Computed values

Formula	Space group	System	Functional	Remark	Average volume per atom [Å³ per atom]	experiment
Ho5Mn3Ga2	I2_13	-	DFT-PBE	-	22.1	-
ZrO2	P4_2/nmc	under biaxial strain of -1.5% in the (001) plane	DFT-PBE	-	11.3	unstrained ZrO2 (P42/nmc): volume = 11.16 Å³/atom (diffraction)
PtRhCo2	R-3m	-	MACE-MPA-0 (machine-learned potential)	-	13.4	-
alpha-MoSi2	-	at a pressure of 16 GPa	PET-OMat-S (machine-learned potential)	-	12.7	MoSi2 (I4/mmm) at ambient pressure: volume = 13.42 Å³/atom (diffraction)
Mg4ReGa	F-43m	-	DFT-PBEsol	-	17.9	-
IrAl	P3m1	-3% biaxial strain in the (0001) plane	DFT-PBE	-	14.0	-
PbTiCSn	Pmm2	at a pressure of 1 GPa	DFT (LDA)	-	20.9	-
MnCo	P-6m2	-	DFT-PBEsol	-	10.1	-
Ti4C3N	R-3m	-0.75% biaxial strain in the (0001) plane	DFT-PBE	-	9.9	-
MnZnO2	P-6m2	-	DFT (LDA)	not the ground state	11.4	-
FeMn2SnO6	R3	-	MACE-MPA-0 (machine-learned potential)	not the ground state	11.4	-
C15 CaAl2	-	under biaxial strain of +1% in the (001) plane	DFT (LDA)	-	20.4	unstrained CaAl2 (Fd-3m): volume = 21.49 Å³/atom (diffraction)
AlGaNAs	Cm	ordered, space group Cm, 56% unlike pairs	DFT-r2SCAN	-	16.3	-
MgCdSe2	I-42d	-	revPBE+D3(BJ)	-	26.6	-
Li2AgTaO4	P-6m2	-	PET-MAD-S 1.6 (machine-learned potential)	-	13.0	-
CdZnTe2	P-4m2	-	DFT (LDA)	-	29.5	-
AlB5N6	P3m1	-	GFN1-xTB (tight binding)	-	6.8	-
Li2TaNbO6	R3	ε_[0001] = +1%, uniaxial	DFT-PBEsol	-	10.6	-
Co4NiSn10	I4/mmm	-	DFT-PBEsol	-	19.2	-
CsCdAs3O6	R3	-	DFT-r2SCAN	-	20.1	-
HgCd3S2Se2	P3m1	-	DFT-PBEsol	-	26.7	-
CrMnB8	C2/m	-	MACE-MPA-0 (machine-learned potential)	-	7.5	-
ScAlTe2H2	Pmm2	-	DFT (LDA)	-	16.7	-
NbWGeSi3	Cm	at 4 GPa	DFT-r2SCAN	-	14.1	-